{"compound": "delta′-SrSiO3", "space_group": "P21/c", "system": "In substituting for Si (site 1 of 2), 1 in 8", "method": "DSH", "remark": "doubtful", "theoretical largest gap near E_F [eV]": 5.266}
{"compound": "SnCr₄S₈", "space_group": "F4̄3m", "method": "PBEsol", "formation energy per atom [eV atom⁻¹]": -0.63}
{"compound": "K₂N₂Cl", "space_group": "C2/m", "system": "(010) slab, 6.3 Å thick film", "method": "HSE06", "N(E) within ~0.2 eV of E_F [states/eV per atom]": 0.350}
{"compound": "AuCaBa₃", "space_group": "Pm3̄m", "system": "neutral calcium vacancy (VCa), supercell size: 35 atoms", "method": "HSE06", "N(E) within ~0.4 eV of E_F [states/eV per atom]": 0.962}
{"compound": "BeCsF₃", "space_group": "P2₁2₁2₁", "system": "(100) slab, 7.2 Å thick film", "method": "PBEsol", "EA [eV]": 0.76}
{"compound": "CuLi₂O₂", "space_group": "C2/m", "system": "cadmium-on-lithium substitution (CdLi), site fraction 1/12", "method": "PBE0", "remark": "doubtful", "theoretical largest gap near E_F [eV]": 1.770}
{"compound": "double perovskite FeNaCs₂Cl₆", "space_group": "Fm3̄m", "method": "r²SCAN", "a [Å]": 10.36, "observed": "a = 10.34 Å (295 K, powder X-ray diffraction)"}
{"compound": "Ge", "space_group": "P4₂/mnm", "system": "(110) slab, 9.2 Å thick hydrogen-passivated film", "method": "r²SCAN", "VBM depth below vacuum [eV]": 5.35}
{"compound": "YSrSb", "space_group": "I4/mmm", "system": "phosphorus-on-antimony substitution (PSb), 25% P doping", "method": "GAM", "N(E) within ~0.4 eV of E_F [states/eV per atom]": 1.038}
{"compound": "Ni₄RhNb", "space_group": "F4̄3m", "system": "iron-on-rhodium substitution (FeRh), site fraction 1/4", "method": "BEEF-vdW", "remark": "doubtful", "substitution energy [eV]": 0.61}
{"compound": "Hf2S3Se", "space_group": "P-3m1", "system": "sheet, 1 layer", "method": "optB86b-vdW", "remark": "doubtful: it includes the strain energy of another functional's geometry", "formation energy per atom [eV atom⁻¹]": -1.56}
{"compound": "12H-CdI2", "space_group": "P-3m1", "system": "sheet, 2 layers", "method": "N12", "EA [eV]": 3.67}